DFT (PBEsol) gives La3CoC3 in No. 123 a bulk modulus of 95 GPa.
r2SCAN meta-GGA predicts that WFeC in Pnma has a bulk modulus of 294 GPa.
r2SCAN meta-GGA predicts that V14Mn11C10 in No. 87 has a bulk modulus of 160 GPa.
r2SCAN meta-GGA gives NaFe4As12 in No. 204 a bulk modulus of 105 GPa.
r2SCAN meta-GGA predicts that Na2CoSn5 in I-42d has a bulk modulus of 42 GPa.
Experiment gives B6O (R-3m) a bulk modulus of 243 GPa (polycrystal, 99% dense, pulse-echo ultrasound). DFT (PBEsol) gives B6O in No. 166 a bulk modulus of 233 GPa.
r2SCAN+rVV10 gives Rb2SrMn4P4 in No. 139 a bulk modulus of 33 GPa.
r2SCAN meta-GGA gives Sc2TiMnRh2 in No. 164 a bulk modulus of 118 GPa.
r2SCAN meta-GGA gives Co3Ge in No. 63 a bulk modulus of 193 GPa.
r2SCAN meta-GGA predicts that Cs3Ca7Cl2F15 in No. 65 has a bulk modulus of 52 GPa.
Measurements on Bi2Se3 (rhombohedral tetradymite, R-3m) find a bulk modulus of 53 GPa (300 K, high-pressure powder XRD). r2SCAN+rVV10 predicts that Bi2Se3 in No. 14 has a bulk modulus of 33 GPa.
When BeO (P63mc) is measured, the bulk modulus is 220.1 GPa (298 K, isothermal). r2SCAN meta-GGA predicts that BeO in No. 216 has a bulk modulus of 225 GPa.
DFT (PBEsol) predicts that LuCr2Ga4 in I4/mmm has a bulk modulus of 140 GPa.
r2SCAN+U predicts that Bi2V2O7 in No. 9 has a bulk modulus of 98 GPa.
r2SCAN meta-GGA gives Fe4Al5 in No. 83 a bulk modulus of 109 GPa.
r2SCAN meta-GGA gives ScNiBe2 in R-3m a bulk modulus of 122 GPa.